compound & symmetry & system & method & mean atomic volume [Å^3/atom] & experiment \\
\hline
TiPdSi & P-6m2, No. 187 & - & DFT-PBEsol & 14.4 & - \\
magnesium metagermanate ilmenite & - & - & PET-OMAD-S (machine-learned potential) & 9.8 & volume = 9.67 Å³/atom (diffraction) \\
BeZnS2 & R3m, No. 160 & - & MS2 & 16.8 & - \\
Zr3Sc3Ru2Pd4 & I4/mmm & +1.6% biaxial strain in the (110) plane & rVV10 & 18.6 & - \\
HfNb3Ta4Ge4 & Amm2, No. 38 & - & DFT-PBEsol & 17.2 & - \\
Na2SrMgBi2 & P-4m2, No. 115 & - & PBE0 & 34.7 & - \\
La3AuZn2 & P4/mmm, No. 123 & - & DFT (LDA) & 24.5 & - \\
ZnAl2SeS3 & Cm, No. 8 & - & DFT-PBEsol & 20.9 & - \\
TaVB4 & Immm, No. 71 & - & hybrid DFT (HSE06) & 8.4 & - \\
ordered Mg0.5Cd0.5S0.5Te0.5 & P3m1, No. 156 & - & DFT (LDA) & 27.5 & - \\
sodium peroxide & C2/m, No. 12 & - & r2SCAN+D4 & 13.4 & NaO (P-62m): volume = 12.40 Å³/atom (diffraction) \\
RbLiO & P4/nmm & - & PET-OMat-S (machine-learned potential) & 18.2 & RbLiO (Pnma): volume = 17.11 Å³/atom (diffraction) \\
MgSc4C2S & P-6m2, No. 187 & - & DFT (r2SCAN) & 17.6 & - \\
BaSrMo2O8 & Pm & -0.8% biaxial strain in the (100) plane & PET-OMAD-S (machine-learned potential) & 16.1 & - \\
MgZn2SSe2 & I-4m2, No. 119 & - & BEEF-vdW & 23.8 & - \\
L12 VRh3 & - & +2.4% [001] uniaxial strain & hybrid DFT (HSE06) & 13.3 & unstrained VRh3 (Pm-3m): volume = 13.55 Å³/atom (diffraction) \\